DFT results

We ran HSE06@PBE on trigonal GaAl₂P₃ (P3m1) (on the lattice of GaAl2As3) and found that its computed smallest direct gap is 2.008 eV.

When matlockite (PbFCl) (+3% biaxial strain in the (001) plane) is calculated with HSE06@PBE, the computed smallest direct gap is 4.510 eV. In experiments on unstrained PbFCl (P4/nmm), the band gap is 5.2 eV (single crystal, reflection spectroscopy).

When Mg6ZnO7 (C2/m) (+1% biaxial strain in the (100) plane) is calculated with r²SCAN+D3(BJ), the computed smallest direct gap is 4.708 eV.

When BaSrHfTiO6 (Pmmm) (-2% uniaxial strain along [001]) is calculated with PBE0+D3(BJ), the computed smallest direct gap is 4.710 eV.

We ran HSE06 on LiBeP (P4/nmm) and found that its computed smallest direct gap is 2.327 eV.

When rhombohedral BaAl₂ZrO₆ (R32) is calculated with PBEsol, the computed smallest direct gap is 3.087 eV.

When Hf2Sn3O10 (R-3m) is calculated with PBE, the computed smallest direct gap is 1.741 eV.

When GeO2 (P42/mnm) (on the lattice of TiO2) is calculated with HSEsol, the computed smallest direct gap is 2.339 eV. In experiments on unstrained GeO2 (rutile, P42/mnm), the band gap is 4.68 eV (10 K, optical absorption).

We ran HSE06@PBE on Janus SnSSe (P3m1) and found that its computed smallest direct gap is 1.984 eV.

We ran MS2 on cubic SrTiO3 (Pm-3m) (+0.8% biaxial strain in the (110) plane) and found that its computed smallest direct gap is 2.532 eV. Experiment gives unstrained SrTiO3 (cubic perovskite, Pm-3m) a smallest direct gap of 3.75 eV (Γ-Γ).

We ran B3LYP on tetragonal In₂PAs (P-4m2) (+0.75% uniaxial strain along [001]) and found that its computed smallest direct gap is 1.067 eV.

We ran PBE+D3(BJ) on trigonal Al₄TeSe₂S (P3m1) and found that its computed smallest direct gap is 1.245 eV.

When O3-NaScO2 (R-3m) (-1.5% biaxial strain in the (0001) plane) is calculated with PBEsol, the computed smallest direct gap is 4.617 eV.

We ran LDA on tetragonal InGa₄As₅ (I-4m2) (-3% biaxial strain in the (110) plane) and found that its computed smallest direct gap is 0.219 eV. Experimentally, Ga0.8In0.2As (alloy, F-43m) has a band gap of 1.13 eV (film, 300 K, direct; epitaxial single crystal on (100) GaAs, n = 1e17-1e18 cm-3, electroreflectance).

We ran PBEsol on sulvanite-type copper tantalum telluride and found that its computed smallest direct gap is 1.551 eV.

We ran PBE0@PBE on hexagonal Ta₃SeI₇ (P6₃mc) (at 2 GPa) and found that its computed smallest direct gap is 1.913 eV.